First-principles data

## MnPt3, (111) slab, slab thickness of about 9 Å
PBEsol results
net spin moment: 1.09 μB/atom

## MnNi2Si, (110) slab, slab thickness of about 8 Å
PBE results
net spin moment: 1.02 μB/atom

## rhombohedral FeCo6(11-20) (space group R-3m, #166), 4.9 Å slab
PBEsol results
net spin moment: 1.87 μB/atom

## rhombohedral Ta3CoW2Mo3 (space group R3, #146)
BLYP results
net spin moment: 0.17 μB/atom

## tetragonal Mo2Co2Ni(110) (space group I4/mmm, #139), 7.4 Å slab
PBEsol results
net spin moment: 0.54 μB/atom

## CoPd, (001) slab, around 9 Å thick, {311} surface in the parent cubic setting, substitutional Rh on the outermost Pd sites
PBEsol results
net spin moment: 1.29 μB/atom

## cubic MnS2(001) (space group Pa-3, #205), 10.9 Å slab
PBEsol results
net spin moment: 0.64 μB/atom

## orthorhombic Fe2CoNiB2(110) (space group Fmm2, #42), 7.2 Å slab
PBE results
net spin moment: 0.93 μB/atom

## orthorhombic Co3B(001) (space group Pnma, #62), 4.3 Å slab
PBEsol results
net spin moment: 0.95 μB/atom

## orthorhombic NbMoTaVS8 (space group Pmmm, #47)
PBE results
net spin moment: 0.11 μB/atom

## PdFe3 (space group Fm-3m), (110) surface, 4.1 Å film
PBEsol results
net spin moment: 2.28 μB/atom

## tetragonal FeCo4(110) (space group I4/mmm, #139), 3.5 Å slab
revPBE results
net spin moment: 2.03 μB/atom

## tetragonal CoNiCu (space group I4mm, #107)
r2SCAN results
net spin moment: 0.82 μB/atom

## Nb2WVO8 (space group Cmm2), (010) surface, 3.4 Å film
r2SCAN results
remark: not the ground state
net spin moment: 0.16 μB/atom

## CoNiAg2Cu4 (space group P4/nmm)
r2SCAN results
net spin moment: 0.25 μB/atom

## L12 Fe3Ni (space group Pm-3m)
WC results
net spin moment: 1.77 μB/atom

## Co2CuAl, (001) slab, ~8 Å thick, indexed on the ordered crystal's axes, outermost Al replaced by In
LDA (VWN) results
net spin moment: 0.59 μB/atom

## monoclinic FeCoP2S6 (space group C2, #5), two-dimensional (2D) nanosheet, 2 layers thick
LDA results
net spin moment: 0.52 μB/atom

## orthorhombic MnCoSi(001) (space group Pnma, #62), 13.6 Å slab
PBEsol results
net spin moment: 1.18 μB/atom

## bcc Fe (space group Im-3m)
LDA results
remark: doubtful: the cell isn't fully relaxed
net spin moment: 2.04 μB/atom
measured: saturation moment per atom = 2.2 μB (bcc)

## PdNi2 (space group C2/c), (001) surface, 8.4 Å film
vdW-DF results
net spin moment: 0.58 μB/atom

## tetragonal CoPtNi (space group I4mm, #107)
PBEsol results
net spin moment: 0.92 μB/atom

## CoS2 (space group Pa-3), (001) surface, 10.8 Å film
r2SCAN results
net spin moment: 0.33 μB/atom

## Pr (space group P63/mmc)
PBEsol results
net spin moment: 2.05 μB/atom

## ZnCr2Se4 (space group Fd-3m)
PBE results
net spin moment: 0.86 μB/atom
measured: saturation moment per atom = 0.8571 μB (spinel, 2 K, magnetisation)

## monoclinic Cr3Te4 (space group C2/m, #12)
PBEsol results
net spin moment: 1.38 μB/atom
measured: saturation moment per atom = 0.986 μB (monoclinic)

## Co (space group Fm-3m), (110) surface, 3.7 Å film
PBE results
net spin moment: 1.77 μB/atom

## orthorhombic FeCoB2(100) (space group Pmn21, #31), 6.0 Å slab
PBEsol results
net spin moment: 0.29 μB/atom

## tetragonal CsFe2As2(101) (space group I4/mmm, #139), 7.2 Å slab
PBE results
net spin moment: 0.64 μB/atom

## hexagonal Mn3Sn (space group P63/mmc, #194)
LDA results
net spin moment: 1.47 μB/atom

## orthorhombic SrNiO2(001) (space group Cmcm, #63), 5.6 Å slab
LDA results
net spin moment: 0.17 μB/atom

## orthorhombic VFeCo2N (space group Pmmm, #47)
revPBE results
net spin moment: 0.61 μB/atom